Simulation summary

crystal & symmetry & functional & remark & formation energy [eV atom⁻¹] & measured \\
\hline
Ga6NP5 & C222 & DFT-PBEsol & - & -0.37 & - \\
ScRh6AsP3 & P-6 & DFT-PBE & - & -0.81 & - \\
CrMoN2 & Cm & DFT-r2SCAN & doubtful: it includes the strain energy of another functional's geometry & -0.11 & - \\
NbRu3O8 & Cmmm & revPBE & - & -1.37 & - \\
TaSiGe2 & P3m1 & DFT-PBE & - & 0.61 & - \\
YInGa6N8 & C2/m & DFT-PBEsol & - & -0.24 & - \\
HfSi3C3Sn & Cm & DFT-PBE & doubtful: it includes the strain energy of another functional's geometry & 0.22 & - \\
PtRuGeSi & Pmc21 & DFT-PBEsol & - & -0.56 & - \\
CaZnF2I2 & R-3m & DFT (LDA) & doubtful: it includes the strain energy of another functional's geometry & -1.77 & - \\
ZrTaC2 & P4/mmm & DFT-r2SCAN & - & -0.90 & - \\
Mg3Sb2 & Pn-3m & PET-OMAD-S (machine-learned potential) & - & -0.25 & Mg3Sb2 (P-3m1): formation enthalpy -68.1 kcal/mol, or -0.591 eV/atom \\
high-temperature γ-sodium disilicate & - & MACE-MPA-0 (machine-learned potential) & - & -2.61 & Na2Si2O5 (phase not stated): formation enthalpy -587.28 kcal/mol (298 K, unstable crystalline form) \\
Bi4Sb2Te5Se & P3m1 & PBE+D3(BJ) & - & -0.20 & - \\
Zn6SSe5 & P3m1 & DFT (LDA) & - & -0.64 & - \\
V7TlO12 & C2/m & PBE+U & - & -2.26 & - \\
ZrHfO4 & P-4m2 & WC & doubtful: it includes the strain energy of another functional's geometry & -3.61 & - \\
zirconium titanate & Pnc2 & DFT-r2SCAN & - & -3.51 & ZrTiO4 (alloy, Pbcn): formation enthalpy -2024 kJ/mol (298.15 K, oxide-melt solution calorimetry) \\
TiW2N3 & I4/mmm & DFT-r2SCAN & - & -0.58 & - \\
MgNi2V2O8 & P21/c & PBE+U & - & -2.15 & - \\
Ca3In2As4 & Pnnm & DFT-PBEsol & - & -0.83 & - \\
silver tantalate & Cmcm & DFT-PBE & - & -1.92 & - \\
BaAlPb & P-6m2 & DFT-PBEsol & - & -0.34 & - \\
TlBiI4 & Cmmm & DFT-PBE & doubtful: it includes the strain energy of another functional's geometry & -0.61 & - \\
TiNbV2N4 & P3m1 & DFT (LDA) & - & -1.55 & - \\